Simulation summary

[DFT (PBEsol)] LiBa2NS [P4/mmm] (remark: without LO-TO splitting): highest optical phonon frequency at Γ = 544 1/cm
[MACE-MPA-0 (machine-learned potential)] Hf3SnO8 [P2]: cell volume per atom = 12 A^3/atom
[revTPSS] ZrTi3N2S2 [P3m1]: cell volume per atom = 13 A^3/atom
[DFT (LDA)] CdAs2 [I4122], -1.6% [001] uniaxial strain (remark: without LO-TO splitting): highest optical phonon frequency at Γ = 259 1/cm
[PET-MAD-S 1.6 (machine-learned potential)] CdAl4As4S [R3m] (remark: without LO-TO splitting): highest optical phonon frequency at Γ = 453 1/cm
[HISS+SOC] CaAuAgGe2 [I-4m2], constrained to the CaAuCuGe2 lattice: electronic density of states near the Fermi level (within about 0.2 eV) = 0.233 states/eV per atom
[PET-OMat-S (machine-learned potential)] Li5NBr2 [Immm], +2.25% shear, axes [010] and [100]: ΔE vs. the undeformed cell = 0.581 meV atom⁻¹, τ_shear = 0.483 GPa
[PET-OMAD-S (machine-learned potential)] Sc2InYN4 [P2/m]: Voigt–Reuss–Hill shear modulus = 114.3 GPa, isotropic Young's modulus in the Voigt–Reuss–Hill (VRH) scheme = 283.4 GPa, Poisson's ratio (Voigt–Reuss–Hill average) = 0.240, isotropic aggregate V_P = 7.514 km/s, polycrystalline shear wave velocity = 4.396 km/s, Θ_D (elastic) = 629.1 K
[SOGGA] NiAl2 [Fm-3m]: computed bandgap = 0.0 eV
[PET-OMAD-S (machine-learned potential)] MgZr3N [Pmmm], -1.2% [100] uniaxial strain: lowest zone-centre optic mode frequency (negative when imaginary) = 134.1 1/cm
[EAM (force field)] TaMo7 [I4/mmm]: lowest zone-centre optic mode frequency (negative when imaginary) = 131.9 1/cm
[MACE-MPA-0 (machine-learned potential)] Co4Al3Ge [P4/mmm], (001) plane strained biaxially by -1%: cell volume per atom = 12 A^3/atom
[optB88-vdW] LiAgAsCl6 [C2]: heat of formation = -1.0 eV atom⁻¹
[MN15-L] Cu2ZnPbS2Se2 [Fmm2]: computed bandgap = 0.0 eV
[hybrid DFT (HSE06)] MgSc2Ir [P4/mmm], on the lattice of MgSc2Ni (remark: doubtful): Fermi-surface average of v_F = 4.403 10⁵ m/s
[TPSS] cubic Na3Sb, -0.5% [001] uniaxial strain: cell volume per atom = 27 A^3/atom; vs expt.: unstrained Na3Sb (P63/mmc): volume 29.48 Å³/atom (diffraction)
[r2SCAN0+SOC] Cd2HgSnS4 [Pmm2], constrained to the Cd2HgZnS4 lattice: computed direct band gap = 2.498 eV
[DFT (r2SCAN)] Cs2K3NaH4F2 [C2] (remark: without LO-TO splitting): highest optical phonon frequency at Γ = 894 1/cm
[HSE06+D3(BJ)] HfPtSe3Te [P3m1], +1.5% biaxial strain in the (0001) plane, other dimensions held: ΔE vs. the undeformed cell = 5.681 meV atom⁻¹, avg. in-plane stress (+ = tension) = 2.572 GPa
[TPSS] MgHfO3 [R3c]: heat of formation = -3.3 eV atom⁻¹
[r2SCAN+rVV10] Tl2HSeBr [P21/m], (001) plane strained biaxially by +1.2%: cell volume per atom = 27 A^3/atom
[PET-OMat-S (machine-learned potential)] Ni3Sn [P63/mmc]: heat of formation = -0.2 eV atom⁻¹; vs expt.: formation enthalpy -93.8 kJ/mol, or -0.243 eV/atom (LT, 298 K)
[MACE-MPA-0 (machine-learned potential)] Pb4CdSe2Te3 [R3m]: cell volume per atom = 32 A^3/atom
[DFT (PBEsol)] CoAl5 [P4/mmm]: bulk modulus = 103 GPa